Cr2TaZrC4 (P2/m, monoclinic), cell parameters taken from Cr2TaNbC4
functional: PBEsol
B0: 298 GPa

LiZn2AlO4 (I-42m, tetragonal)
functional: MACE-MPA-0 (machine-learned potential)
B0: 114 GPa

Co3Ni2Si5 (P4/mmm, tetragonal)
functional: r2SCAN
B0: 201 GPa

Mg2ZnSnO4 (C2/m, monoclinic)
functional: PBEsol
remark: doubtful: it relaxed to a cell whose proportions differ from the given one's by over 8%
B0: 133 GPa

Mo2Re2S7Te (Pm)
functional: rVV10
B0: 49 GPa

ZnTiGa2 (P4/mmm, tetragonal), cell parameters taken from MgTiGa2
functional: PBEsol
B0: 76 GPa

Zr3CN2 (P-3m1, trigonal)
functional: PET-OMat-S (machine-learned potential)
B0: 225 GPa

Co4CdIn3 (P4/mmm)
functional: PET-OMat-S (machine-learned potential)
B0: 119 GPa

Co3AlCu3 (Imm2, orthorhombic)
functional: EAM (force field)
B0: 106 GPa

CuLi8 (I4/mmm, tetragonal)
functional: PET-OMat-S (machine-learned potential)
B0: 18 GPa

IrNi4Ag (P3m1, trigonal)
functional: r2SCAN
B0: 189 GPa

Fe2Ru5Si (Pbam, orthorhombic)
functional: r2SCAN
remark: not the ground state
B0: 265 GPa

Ga5C3N (P6_3mc, hexagonal), cell parameters taken from Al5C3N
functional: PBEsol
B0: 207 GPa

Ag2ZnBr2I2 (P1, triclinic)
functional: HSE06
B0: 13 GPa

NiAg3 (P4/nmm, tetragonal)
functional: PET-OMat-S (machine-learned potential)
B0: 100 GPa

TaW2AlC2 (P6_3/mmc, hexagonal)
functional: PET-OMat-S (machine-learned potential)
B0: 230 GPa

ScPd5As (P4/mmm)
functional: r2SCAN
B0: 159 GPa

Co4MgIn3 (P4/mmm, tetragonal)
functional: r2SCAN
B0: 139 GPa

YV2O6 (C2/m)
functional: SevenNet-0 (machine-learned potential)
remark: doubtful: it relaxed to a cell whose proportions differ from the given one's by over 8%
B0: 103 GPa

Mn4Pd8MgGaBi2 (C2/m, monoclinic)
functional: PBEsol
B0: 127 GPa

C11b NbSi2 (I4/mmm, tetragonal)
functional: PET-OMat-S (machine-learned potential)
B0: 158 GPa
observed: NbSi2 (P6222): bulk modulus = 191.5 GPa (single crystal, resonant ultrasound spectroscopy)

BaMoS3 (Pm-3m)
functional: r2SCAN
B0: 94 GPa

MnTiBr6 (R-3, rhombohedral)
functional: PBEsol
B0: 27 GPa

NbFeIr2 (P4/mmm, tetragonal)
functional: r2SCAN
remark: doubtful
B0: 260 GPa